DFT results

* GaAl3Sb4 in P-4m2: PET-OMAD-S (machine-learned potential) C44 37.04 GPa, ν_H 0.250, empirically estimated Vickers hardness 4.294 GPa, longitudinal wave speed c_L in a polycrystal 4.323 km s⁻¹, polycrystalline transverse sound velocity 2.495 km s⁻¹, elastic-constant Debye temperature T_D 268.5 K
* fergusonite LaNbO4 in C2/c, at 4 GPa: PBEsol (remark: without LO-TO splitting) maximum zone-center phonon frequency (no LO-TO splitting) 793 1/cm; vs measured: LaNbO4 (monoclinic fergusonite, C2/c) at ambient pressure: highest zone-centre phonon = 803.4 cm⁻¹ (powder, 300 K, Raman spectroscopy)
* defect chalcopyrite CdGa2Te4 in I-4: PBEsol ΔE_f -0.32 eV/atom
* Ag, -0.75% biaxial strain in the (001) plane: r²SCAN (remark: doubtful: the k-mesh, or the interpolation on it, may be too coarse) volume 17.3 Å3/atom; vs measured: unstrained Ag (Fm-3m): volume = 17.06 Å³/atom (diffraction)
* Zn4Te3Se in P-43m: vdW-DF-cx hole eff. mass (directional harmonic avg.) 0.189 m0, G_H 23.73 GPa, Hill-averaged Young's modulus 62.40 GPa, frequency of the highest optical mode at Γ in the computed cell 209.1 1/cm, ZnSe–ZnTe mixing energy (F-43m endmembers as reference) 15.51 meV per atom, ν_H 0.315
* NaYS2 in R-3m: LDA (remark: without LO-TO splitting) maximum zone-center phonon frequency (no LO-TO splitting) 278 1/cm; vs measured: highest zone-centre phonon = 279 cm⁻¹ (powder, Raman)
* fcc Ir in Fm-3m: PBE volume 14.5 Å3/atom; vs measured: volume = 14.15 Å³/atom (diffraction)
* altaite (PbTe), at 3 GPa: PBEsol computed minimum direct energy gap 0.511 eV; vs measured: PbTe (rocksalt, Fm-3m) at ambient pressure: smallest direct gap = 0.32 eV (300 K, direct)
* rock-salt TaC in Fm-3m, at 16 GPa: r²SCAN (remark: without LO-TO splitting) maximum zone-center phonon frequency (no LO-TO splitting) 587 1/cm
* tetragonal SiS2 in I-42d, -3% biaxial strain in the (001) plane: r²SCAN E(ε) − E(0) 3.375 meV per atom, average in-plane normal stress (+ tensile, − compressive) -0.769 GPa
* CaO, +1.2% biaxial strain in the (001) plane: r²SCAN conduction-band effective mass 0.57 m0; vs measured: unstrained CaO (phase not stated): electron mass = 0.68 m_e (700 to 800 K, polaron, Hall mobility)
* GaBAs2 in R3m, -1.5% uniaxial strain along [0001]: AM05 volume 17.8 Å3/atom
* scheelite SrWO4 in I41/a: PBEsol computed energy gap 4.34 eV
* γ-TiAl in P4/mmm, -3% biaxial strain in the (001) plane: PET-OMAD-S (machine-learned potential) E(ε) − E(0) 14.60 meV per atom, average in-plane normal stress (+ tensile, − compressive) -5.104 GPa
* ScAlN2 in P-4m2, -2.4% biaxial strain in the (001) plane: PBE volume 12.3 Å3/atom
* AlBNP in P3m1, +1% uniaxial strain along [11-20], other dimensions held: PBE computed energy gap 1.23 eV
* LaPS4 in I-4: r²SCAN (remark: doubtful: it includes the strain energy of another functional's geometry) ΔE_f -1.19 eV/atom
* Li2PdAl in F-43m: PET-OMAD-S (machine-learned potential) incompressibility 71 GPa
* wurtzite ZnS in P63mc: GLLB-SC computed energy gap 3.85 eV; vs measured: band gap = 3.91 eV (2H, 2 K, gap at Gamma)
* BeCdSeTe in Pmm2: PBEsol cell parameter a 4.022 Å, lattice constant b 4.110 Å, lattice parameter c 6.005 Å, D_calc 5.487 g cm⁻³, mean distance to the closest neighbouring atom 2.425 Å
* Nb2WCN2 in P3m1: r²SCAN (remark: doubtful) electrical resistivity at 300 K 40.1 uOhm cm
* hcp Re in P63/mmc, at 2 GPa: PBEsol C13 249.8 GPa, C33 727.1 GPa, C44 173.8 GPa, ν_H 0.302, longitudinal wave speed c_L in a polycrystal 5.561 km s⁻¹, polycrystalline transverse sound velocity 2.963 km s⁻¹; vs measured: Re (P63/mmc) at ambient pressure: C13 = 206 GPa (single crystal, 300 K), longitudinal speed of sound = 5.3 km/s; Re (hcp, P63/mmc) at ambient pressure: C44 = 168.5 GPa (single crystal, lowest temperature with data), Poisson's ratio = 0.26, transverse speed of sound = 2930 m/s, or 2.93 km/s; Re (hexagonal, P63/mmc) at ambient pressure: C33 = 683 GPa (single crystal, 298 K)
* rock-salt RbF in Fm-3m: PBEsol G_H 14.44 GPa, Hill-averaged Young's modulus 37.16 GPa, C11 59.70 GPa, C12 13.61 GPa, C44 10.47 GPa, frequency of the highest optical mode at Γ in the computed cell 169.5 1/cm; vs measured: shear modulus = 12.7 GPa, Young's modulus = 33.35 GPa (NaCl structure, polycrystal, 298 K, Voigt-Reuss-Hill average of single-crystal constants, from single-crystal elastic constants), C11 = 55.09 GPa (NaCl type, single crystal, 300 K, adiabatic), C12 = 13.95 GPa (NaCl structure, single crystal, 298 K, adiabatic, ultrasonic), C44 = 9.1 GPa (rock salt, single crystal)
* Mo2AsN in P-6m2: PBEsol+SOC N(E) within ~0.2 eV of E_F 0.543 states/eV per atom, average Fermi velocity 4.545 10⁵ m/s
* B2 YZn in Pm-3m: PBEsol N(E) within ~0.2 eV of E_F 1.141 states/eV per atom, average Fermi velocity 2.918 10⁵ m/s, free-carrier plasma energy averaged over all directions 4.174 eV, direction-averaged resistivity scaling figure of merit (ρ_0λ) 10.04 10⁻¹⁶ Ω m²
* InAlP2 in P-4m2: vdW-DF-C09 conduction-band effective mass 0.31 m0
* Mo2RhPt in P4mm: r²SCAN direction-averaged resistivity scaling figure of merit (ρ_0λ) 9.213 10⁻¹⁶ Ω m², basal-plane ρλ 7.438 10⁻¹⁶ Ω m², ρ_0λ along c 17.62 10⁻¹⁶ Ω m², ν_H 0.343, longitudinal wave speed c_L in a polycrystal 5.431 km s⁻¹, polycrystalline transverse sound velocity 2.655 km s⁻¹
* CdP2O6 in P-31m, on the lattice of CdAs2O6: HSE06 computed energy gap 4.23 eV
* anti-CdI2-type Ta2C: PBE (remark: without LO-TO splitting) maximum zone-center phonon frequency (no LO-TO splitting) 649 1/cm
* Ga2AlP2As in Cm: HSE06@PBE computed minimum direct energy gap 2.346 eV
* TiSiC2 in R3m: PBEsol C13 101.7 GPa, C33 373.9 GPa, C44 23.61 GPa, ν_H 0.348
* PdAgSn2 in P-3m1: PET-OMat-S (machine-learned potential) ΔE_f -0.24 eV/atom